Calculated properties

## Sn6GePb9 [R3m]
PBE results
average volume per atom: 40 Å3/atom

## As2P5I3 [Cm], pressurized to 2 GPa
PBE+D3(BJ) results
average volume per atom: 23 Å3/atom

## SnO (tin(II) oxide) [Cmc21], pressurized to 6 GPa
rev-vdW-DF2 results
average volume per atom: 15 Å3/atom
measured: SnO (Cmc21) at ambient pressure: volume 19.88 Å³/atom (diffraction)

## Si8C5Ge3 [Pm], pressurized to 5 GPa
GFN1-xTB (tight binding) results
remark: doubtful: it relaxed to a cell whose proportions differ from the given one's by over 8%
average volume per atom: 14 Å3/atom

## SnSi7 [R3m], biaxially strained by +1% in the (0001) plane
PBE results
average volume per atom: 22 Å3/atom

## AlCoCsF6 [Imma]
PBE+U results
average volume per atom: 15 Å3/atom

## ZnHgS2 [R3m]
revTPSS results
average volume per atom: 23 Å3/atom

## LiAgFeTe2 [C2/m], at 6 GPa
MACE-MPA-0 (machine-learned potential) results
remark: not the ground state
average volume per atom: 23 Å3/atom

## Sn2AgAuLi2 [P-6m2], biaxially strained by +2% in the (0001) plane
LDA results
average volume per atom: 19 Å3/atom

## HfO2 [Pca21]
PET-MAD-S 1.6 (machine-learned potential) results
average volume per atom: 11 Å3/atom
measured: HfO2 (P21/c): volume 11.53 Å³/atom (diffraction)

## Sn2CuIn [Pmma]
RPBE results
average volume per atom: 26 Å3/atom

## 1T-TaSe2 [P-3m1]
r²SCAN+rVV10 results
average volume per atom: 22 Å3/atom
measured: TaSe2 (P63/mmc): volume 21.67 Å³/atom (diffraction)

## MgZn4S5 [R3m]
PET-OMat-S (machine-learned potential) results
average volume per atom: 21 Å3/atom

## CuCo2Fe [P4/mmm]
PBEsol results
average volume per atom: 11 Å3/atom

## CrN (chromium(III) nitride) [I4/mmm], biaxially strained by -2.4% in the (100) plane
PBEsol results
average volume per atom: 8 Å3/atom
measured: unstrained CrN (Fm-3m): volume 8.92 Å³/atom (diffraction)

## NiCoSi [F-43m]
PBE results
average volume per atom: 13 Å3/atom

## Ti2Mo5CrN8 [P3m1], +1% biaxial strain in the (0001) plane
PET-OMat-S (machine-learned potential) results
average volume per atom: 10 Å3/atom

## BiSb5Te9 [Cm], biaxially strained by +2.4% in the (001) plane
PBE+D3(BJ) results
average volume per atom: 33 Å3/atom

## LiHNb2O6 [R3], pressurized to 1.5 GPa
PBE results
average volume per atom: 10 Å3/atom

## MnFe2Ge [Fm-3m]
PBE results
remark: not the ground state
average volume per atom: 12 Å3/atom

## VTaO4 [I-4m2], -3% biaxial strain in the (110) plane
PBEsol results
average volume per atom: 12 Å3/atom

## VTi7 [P-6m2], biaxially strained by +2% in the (0001) plane
MEAM (force field) results
average volume per atom: 18 Å3/atom

## TaNbN2 [P-6m2], biaxially strained by -0.5% in the (0001) plane
PBE results
average volume per atom: 11 Å3/atom

## Ni2CN [P4/mmm]
r²SCAN results
average volume per atom: 8 Å3/atom

## Ni4PtCoFe4 [Pm], biaxially strained by +4.5% in the (001) plane
PBE results
average volume per atom: 13 Å3/atom

## rock-salt argentous fluoride [Fm-3m]
PBE results
average volume per atom: 16 Å3/atom
measured: volume 14.89 Å³/atom (diffraction)

## SnGeSi10 [Cm]
GFN1-xTB (tight binding) results
average volume per atom: 23 Å3/atom

## MnP-type platinum monosilicide
SevenNet-0 (machine-learned potential) results
average volume per atom: 15 Å3/atom
measured: volume 14.79 Å³/atom (diffraction)

## ZnTe (zinc telluride)
PBE+D3(BJ) results
average volume per atom: 29 Å3/atom
measured: volume 28.22 Å³/atom (diffraction)

## AlCu2Ag2 [Immm], biaxially strained by -1.2% in the (100) plane
PBE results
average volume per atom: 15 Å3/atom

## InGaAl2N4 [P-42m], -0.5% biaxial strain in the (001) plane
PET-OMAD-S (machine-learned potential) results
average volume per atom: 12 Å3/atom

## Pb2ZrTiO6 (lead zirconate titanate 50/50) [R3m]
MACE-MPA-0 (machine-learned potential) results
average volume per atom: 14 Å3/atom